Simulation summary

Q: What does DFT (r2SCAN) give for Ag7Pt2 (I4/mmm)?
A: The ΔE_f is 0.0 eV per atom.

Task: estimate the hybrid DFT (HSE06) result for SrCaZnP₂ (Cmc2₁, No. 36) (-1% biaxial strain in the (001) plane).
Answer: atomic volume 23 Å³ per atom

Q: What does r²SCAN+rVV10 give for CuO₂ (copper dioxide) (R3̄m, No. 166)?
A: The density of states within about 0.2 eV of the Fermi energy is 0.888 states/eV per atom and the avg. Fermi velocity v_F is 2.275 10⁵ m/s.

Task: estimate the hybrid DFT (HSE06) result for Pb4SnSe3Te2 (I4mm) (+2% biaxial strain in the (001) plane, other dimensions held).
Answer: ⟨d_NN⟩ 2.993 Å, shortest bond length from Pb to its first coordination sphere 2.945 Å and maximum first-shell Pb–neighbour separation r_max 3.512 Å

Task: estimate the WC result for a 2D sheet of PbI₂ (plumbous iodide) (-0.5% biaxial strain in its plane).
Answer: EA 3.8 eV

Q: What does hybrid DFT (HSE06) give for ordered Ga₁.₅Al₁.₅P₂N (P3m1, No. 156) (-3.6% biaxial strain in the (11-20) plane, other dimensions held)?
A: The theoretical E_gap is 0.7 eV.

Task: estimate the DFT (r2SCAN) result for B20 rhodium monogermanide.
Answer: ΔE_f -0.5 eV per atom
Measurements on RhGe (Pnma) find a formation enthalpy of -110 kJ/mol (by direct synthesis calorimetry).

Q: What does MS1 give for KYHfTiO₆ (F4̄3m, No. 216) (at 2 GPa)?
A: The theoretical smallest valence-to-conduction band gap at the same k-point is 2.730 eV.

Task: estimate the DFT (r2SCAN) result for TlRhSe₂ (R3̄m, No. 166) (remark: without LO-TO splitting).
Answer: highest-frequency Γ mode without LO–TO splitting 215 1/cm

Task: estimate the BEEF-vdW result for WTe₃ (Cmcm, No. 63).
Answer: density of states within about 0.2 eV of the Fermi energy 0.405 states/eV per atom

Task: estimate the vdW-DF-C09 result for Co₄NiCu₅ (P3m1, No. 156).
Answer: theoretical E_gap 0.0 eV

Task: estimate the TM result for TiAuAg (I4mm, No. 107) (on the lattice of ScAuAg).
Answer: density of states within about 0.2 eV of the Fermi energy 0.545 states/eV per atom, avg. Fermi velocity v_F 2.888 10⁵ m/s, spin polarization ratio near the Fermi energy 39.69 % and largest local magnetic moment (spin contribution) 0.447 μ_B